Calculated properties

WMoN2 in P6_3/mmc, no. 194 / SCAN / density of states within about 0.2 eV of the Fermi level: 0.326 states/eV per atom
BaCaNb2O6 in P4/mmm, no. 123, -1.5% biaxial strain in the (001) plane / PET-OMat-S (machine-learned potential) / energy relative to the unstrained cell: 7.370 meV/atom / mean in-plane stress, positive in tension: -5.841 GPa
RbScRu2O6 in I-42m, no. 121 / DFT (PBE) / density of states within about 0.2 eV of the Fermi level: 0.589 states/eV per atom
In3GaPSb2As in Pmm2, no. 25, -1% uniaxial strain along [001] / DFT (PBEsol) / longest distance from Ga to its first shell of neighbours: 2.617 Å / mean transverse strain: 0.351 %
Te2V2O9 in Fdd2 / DFT (PBE) (remark: doubtful) / hole mass (harmonic mean over directions): 3.043 m_e
α-Hf, -1% uniaxial strain along [11-20] / DFT (r2SCAN) / volume: 22.1 Å³ per atom; vs lab value: unstrained Hf (P63/mmc): volume = 22.35 Å³/atom (diffraction)
ZrGe3Si2N8 in C2, no. 5, -1.5% biaxial strain in the (001) plane / DFT (PBEsol) (remark: doubtful) / hole mass (harmonic mean over directions): 1.423 m_e
Ba2NbZrO6 in P4/mmm, no. 123, -1.5% biaxial strain in the (100) plane / DFT (PBEsol) (remark: doubtful) / energy relative to the unstrained cell: 8.001 meV/atom
SnSi4C5 in P3m1, +0.5% biaxial strain in the (11-20) plane / DFT (PBE) / lowest optical phonon at the zone centre (negative if imaginary): 102.0 cm⁻¹
Sn2SiS6, 2D sheet / DFT (PBE) / mean distance to the nearest neighbour: 2.409 Å / height between the outermost atoms: 2.842 Å / lattice constant a: 6.184 Å / mean distance from the Si site to its 6 nearest neighbours: 2.360 Å
GeTa2C2Sn in P3m1 / DFT (LDA) / volume: 16.4 Å³ per atom
rhombohedral LaGaO3 in R-3c, no. 167 / PET-OMAD-S+D3(BJ) (machine-learned potential) (remark: without LO-TO splitting) / highest zone-center phonon: 693 cm⁻¹